A freestanding sheet of WNbSe4 was studied in DFT (LDA), where its calculated band gap equals 0.00 eV.
Within DFT-r2SCAN, ordered AlIn0.5Ga0.5O3 (P-3m1) is found to have a calculated band gap of 3.15 eV.
Cu3ZnO4 (P4mm) was studied in DFT (LDA), where its calculated band gap equals 0.00 eV.
MgPbS2 (P4/mmm) was studied in HSEsol, where its calculated band gap equals 0.00 eV.
Within vdW-DF2, a freestanding sheet of stannic oxide (uniaxial strain of +2% in the sheet plane, transverse to the shortest primitive vector, no Poisson relaxation) is found to have a calculated band gap of 1.68 eV.
Within DFT-PBE, Te11Se (C2) ((001) biaxial strain, ε = +2%) is found to have a calculated band gap of 0.00 eV.
As measured, BaZrO3 (Pm-3m) has a band gap of 4.8 eV (cubic perovskite, powder, UV-visible spectroscopy). cubic BZO was studied in HSE06@PBE, where its calculated band gap equals 5.06 eV.
Within DFT-PBE, a freestanding sheet of lead monoxide (+1% in-plane biaxial strain) is found to have a calculated band gap of 2.31 eV.
Within HSE06+D3(BJ), ordered CaS0.5Te0.5 (P-6m2) is found to have a calculated band gap of 3.18 eV.
Experiment gives GaAlO3 (alloy, R-3c) a band gap of 6.45 eV (film, XPS energy-loss onset). GaAlO3 (Cm) was studied in DFT-PBEsol, where its calculated band gap equals 3.18 eV.
Within HSE06@PBE, thallium bismuth telluride (R-3m) is found to have a calculated band gap of 0.69 eV.
SnCdNa2Se4 (C2/m) ((010) biaxial strain, ε = -1.5%) was studied in GLLB-SC, where its calculated band gap equals 1.05 eV.
Within HSEsol, Ti8O13 (R-3) is found to have a calculated band gap of 0.54 eV.
Within HSE06@PBE, a freestanding sheet of ordered In0.75Ga0.25Se0.75S0.25 (+2.4% in-plane biaxial strain) is found to have a calculated band gap of 2.16 eV.
KO3Br (R3m) ((0001) biaxial strain, ε = -2%) was studied in HSE06@PBE, where its calculated band gap equals 5.22 eV.
ordered InCaAs0.5Sb0.5 (P4mm) (at the lattice parameters of Hg2Ca2AsSb) was studied in DFT-r2SCAN, where its calculated band gap equals 0.00 eV.
A sheet of WMoS4 (+1.5% uniaxial strain in its plane, at right angles to a shortest lattice vector, other dimensions held) was studied in DFT-PBEsol, where its calculated band gap equals 0.00 eV.
TiVO4 (I-4m2) (started as Imm2) was studied in DFT (LDA), where its calculated band gap equals 0.00 eV.
Within DFT-PBE, InAgAuPd (F-43m) ((111) biaxial strain, ε = -0.75%) is found to have a calculated band gap of 0.00 eV.
In experiments on GaTe0.5Se0.5 (alloy, monoclinic, C2/m), the band gap is 1.8 eV (nanostructure, photoluminescence). ordered GaTe0.5Se0.5 (P3m1) ((0001) biaxial strain, ε = -2.4%) was studied in DFT (LDA), where its calculated band gap equals 0.42 eV.
ordered Ge1.5Si1.5N4 (Pm) ((100) biaxial strain, ε = +2.4%) was studied in HSE06@PBE, where its calculated band gap equals 4.03 eV.
Within PBE0, TaBiV2O10 (Pm) is found to have a calculated band gap of 1.73 eV.
Within DFT-r2SCAN, HfTi4S5Se5 (P3m1) is found to have a calculated band gap of 0.00 eV.
Within HSE06@PBE, ordered Na0.5Li0.5IrO2 (P2/m) ((010) biaxial strain, ε = +2.4%) is found to have a calculated band gap of 2.75 eV.
Al3Hf3C5 (P63/mmc) ((0001) biaxial strain, ε = -1%) was studied in DFT-PBEsol, where its calculated band gap equals 0.00 eV.
Within DFT (LDA), In3BiO6 (R3) ((0001) biaxial strain, ε = +1%) is found to have a calculated band gap of 1.66 eV.
As measured, unstrained BN (hexagonal, P63/mmc) has a band gap of 5.9 eV. Within HSE06@PBE, h-boron nitride (+1.6% uniaxial deformation along [1-100], cell otherwise fixed) is found to have a calculated band gap of 4.69 eV.
Zn2PH (P-6m2) (at 2 GPa) was studied in DFT-PBEsol, where its calculated band gap equals 0.00 eV.
Na6GeWO8 (P2) (on the lattice of Na6SnWO8) was studied in DFT-PBEsol, where its calculated band gap equals 3.02 eV.
ordered ZrI1.5Br1.5 (Pm) (at 1.5 GPa) was studied in DFT-HSE06, where its calculated band gap equals 0.00 eV.
As measured, unstrained LaLuO3 (perovskite, Pnma) has an optical gap of 5.6 eV. lanthanum lutetium oxide (P3m1) (+2% uniaxial deformation along [0001], cell otherwise fixed) was studied in DFT (LDA), where its calculated band gap equals 4.00 eV.
Measurements on Si0.5Ge0.5 (alloy, amorphous) find an optical gap of 1.45 eV (film, hydrogenated a-Si,Ge:H, about 50 at.% Ge, glow discharge, Tauc plot). Within GFN1-xTB (tight binding), ordered Si0.5Ge0.5 (P-3m1) ((11-20) biaxial strain, ε = +0.8%) is found to have a calculated band gap of 0.00 eV.